DFT results

According to HSE06, Ti2GaC [R3m] has an E_form of -0.87 eV atom⁻¹.
According to r²SCAN, AuNb3 [Cmmm] has a mean density of states in a window of roughly ±0.2 eV centred on EF of 0.696 states/eV per atom, an average Fermi velocity of 4.653 10⁵ m/s, an intraband plasma frequency ωp (isotropic average) of 5.657 eV and a ρ0λ averaged over transport directions of 9.296 10⁻¹⁶ Ω m².
At the PBEsol level, CuSiO3 [R-3] (remark: without LO-TO splitting) shows a highest phonon wavenumber at q = 0 (without LO–TO splitting) of 743 cm^-1.
At the PET-MAD-S 1.6 (machine-learned potential) level, LiBaF3 (barium lithium fluoride) [Pm-3m] shows an E_form of -3.84 eV atom⁻¹.
According to PBEsol, BaZnAgGe2 [I-4m2] has a mean density of states in a window of roughly ±0.2 eV centred on EF of 0.293 states/eV per atom, a VRH shear modulus G of 37.09 GPa, a Young's modulus E in the Hill approximation of 93.29 GPa, a single-crystal elastic constant C11 of 112.9 GPa, a single-crystal elastic constant C12 of 33.78 GPa and a single-crystal elastic constant C13 of 46.45 GPa.
In experiments on Ag3Sb (Pmmn), the formation enthalpy is 0.841 kJ/mol, or 0.00218 eV per atom (extrapolated from 350–500 K, at 298 K, by a solid-state galvanic cell). At the optB88-vdW level, Ag3Sb [Pmmn] (remark: doubtful: it includes the strain energy of another functional's geometry) shows an E_form of 0.09 eV atom⁻¹.
According to r²SCAN, Al2ZnAgY [I4mm] has a lowest q = 0 optical phonon frequency ν_opt (minus sign if imaginary) of 101.9 cm^-1.
Experiment gives ZnTe (P63mc) a band gap of 2.3 eV (nanostructure, micro-photoluminescence of single nanowires at room temperature). At the HSEsol level, wurtzite ZnTe [P63mc] shows a computed band gap of 2.12 eV.
At the mBJ level, SnZn2GeN4 [I-4] (+1% uniaxial strain along [001]) shows a computed band gap of 1.90 eV.
According to r²SCAN, InV2 [I4/mmm] has a resistivity–mean free path product in the basal plane of 8.892 10⁻¹⁶ Ω m² and a product of resistivity and electron mean free path along the c direction of 50.16 10⁻¹⁶ Ω m².
Measurements on KHF2 (I4/mcm) find a volume of 13.68 Å³/atom (diffraction). According to LDA, KHF2 (potassium hydrogen fluoride) [R-3m] has a cell volume per atom of 15.7 A^3/atom.
At the PBEsol+SOC level, C15 Ru2La shows a mean density of states in a window of roughly ±0.2 eV centred on EF of 1.474 states/eV per atom.